DFT results

At the DFT-r2SCAN level, orthorhombic HfMoZrCN2 (Cmcm, #63) (under 4 GPa) shows an a-axis lattice constant of 4.507 Å, a cell length b of 13.50 Å, a c-axis length of 4.487 Å, a D_calc of 9.867 g/cm^3, an avg. NN distance r_NN of 2.204 Å and a minimum distance from N to its nearest neighbors of 2.213 Å.
At the DFT-r2SCAN level, orthorhombic CdZn2Te3 (C2221, #20) shows an a-axis lattice constant of 6.279 Å, a cell length b of 18.72 Å, a c-axis length of 6.258 Å, a D_calc of 5.652 g/cm^3 and an avg. NN distance r_NN of 2.682 Å.
According to DFT-r2SCAN, orthorhombic Zr4N3O (Cmmm, #65) has an a-axis lattice constant of 6.488 Å, a cell length b of 9.184 Å, a c-axis length of 3.250 Å, a D_calc of 7.252 g/cm^3 and an avg. NN distance r_NN of 2.258 Å.
According to DFT-r2SCAN, trigonal SiGe4C (P3m1, #156) (+0.75% axial strain in the [1-100] direction) has an a-axis lattice constant of 3.768 Å, a c-axis length of 9.225 Å, a D_calc of 4.864 g/cm^3, an avg. NN distance r_NN of 2.208 Å, a minimum distance from C to its nearest neighbors of 1.987 Å and a maximum distance from C to its first-shell neighbors of 2.264 Å.
According to r²SCAN+rVV10, monoclinic TlBr2I (C2/m, #12) has an a-axis lattice constant of 10.34 Å, a cell length b of 4.843 Å, a c-axis length of 5.721 Å, a D_calc of 5.741 g/cm^3, an avg. NN distance r_NN of 2.866 Å and a cell angle beta (conventional cell) of 97.27 degrees.
According to DFT-r2SCAN, δ-Pd2Al3 has an a-axis lattice constant of 4.218 Å, a c-axis length of 5.158 Å, a D_calc of 6.137 g/cm^3 and an avg. NN distance r_NN of 2.531 Å. In experiments on it, a = 4.227, c = 5.167 Å and the density is 6.132 g/cm³ (X-ray).
According to rVV10, monoclinic TiSnS3Se (Pm, #6) (under 2 GPa) has an a-axis lattice constant of 5.574 Å, a cell length b of 3.591 Å, a c-axis length of 6.459 Å, a D_calc of 4.390 g/cm^3, an avg. NN distance r_NN of 2.513 Å and a minimum distance from Ti to its nearest neighbors of 2.454 Å.
According to DFT-r2SCAN, fluorite-type AuIn2 has an a-axis lattice constant of 6.579 Å, a D_calc of 9.952 g/cm^3, an avg. NN distance r_NN of 2.849 Å and an average distance between Au and its 8 nearest neighbours of 2.849 Å. In the lab, it shows a = 6.515 Å (fluorite type) and a density of 10.3 g/cm³.
According to DFT-r2SCAN, Zr6NiGa2 (P-62m) (at 4 GPa) has an a-axis lattice constant of 7.739 Å, a c-axis length of 3.346 Å, a D_calc of 7.133 g/cm^3, an avg. NN distance r_NN of 2.751 Å, a minimum distance from Zr to its nearest neighbors of 2.581 Å and a maximum distance from Zr to its first-shell neighbors of 3.346 Å.
At the DFT-r2SCAN level, orthorhombic Ge2SiN4 (Imma, #74) (biaxial ε_∥ = -2.25%, (001) plane) shows an a-axis lattice constant of 5.551 Å, a cell length b of 5.578 Å, a c-axis length of 8.203 Å, a D_calc of 5.998 g/cm^3, an avg. NN distance r_NN of 1.873 Å and a minimum distance from Si to its nearest neighbors of 1.882 Å.
According to DFT-HSE06, hexagonal AuCuSc2O4 (P-6m2, #187) (under 4 GPa) has an a-axis lattice constant of 3.198 Å, a c-axis length of 11.70 Å, a D_calc of 6.643 g/cm^3, an avg. NN distance r_NN of 1.966 Å and an average distance from the Sc site to its 6 nearest neighbors of 2.100 Å.
According to r²SCAN+D3(BJ), tetragonal Ti2GeAsTe2 (P-4m2, #115) has an a-axis lattice constant of 3.646 Å, a c-axis length of 9.546 Å, a D_calc of 6.523 g/cm^3, an avg. NN distance r_NN of 2.713 Å and an average distance between Ge and its 8 nearest neighbours of 2.629 Å.